With PBEsol, we obtain for AsNbO$_{4}$ (space group #33) (uniaxial strain ∥ [001]: +1.6%) a unit-cell parameter a of 5.435 Å, a unit-cell parameter b of 4.881 Å, a c lattice constant of 12.01 Å, a ρ$_{calc}$ of 4.835 g/cm3, a ⟨d$_{NN}$⟩ of 1.858 Å and a shortest Nb–X distance (X in the first shell) of 1.847 Å.

With HSE06, we obtain for Sr$_{2}$FeO$_{3}$Cl (space group #129) (FM state) a highest spin moment of any atom of 4.156 Bohr magnetons. When Sr2FeO3Cl (P4/nmm) is measured, the ordered moment is 3.929 μB (for Fe, 4 K, neutron powder diffraction).

Calculations on ordered AlTe$_{0.25}$Se$_{0.5}$S$_{0.25}$ (space group #156) with PBE+D3(BJ) yield an atomic volume of 25.1 Å³ per atom.

With PBE, we obtain for AgDyO$_{2}$ (space group #141) a formation energy of -2.06 eV per atom.

With MACE-MPA-0+D3(BJ) (machine-learned potential), we obtain for ordered SnGe$_{1.5}$Si$_{0.5}$N$_{4}$ (space group #5) ((001)-plane biaxial strain: +3.6%) an E(ε) − E(0) of 30.39 meV/atom and an average in-plane stress (σ$_{xx}$ + σ$_{yy}$)/2 (tensile > 0) of 10.47 GPa.

With HSE06, we obtain for CaLaRu$_{2}$O$_{6}$ (space group #225) a theoretical E$_{gap}$ of 0.00 eV.

Calculations on TiNbO4 (space group I-4m2) with PBE yield a formation energy of -2.77 eV per atom.

With LDA, we obtain for PtNi$_{3}$GeSi$_{3}$ (space group #6) (uniaxial strain ∥ [100]: -1.5%) (remark: doubtful) an E(ε) − E(0) of 1.993 meV/atom.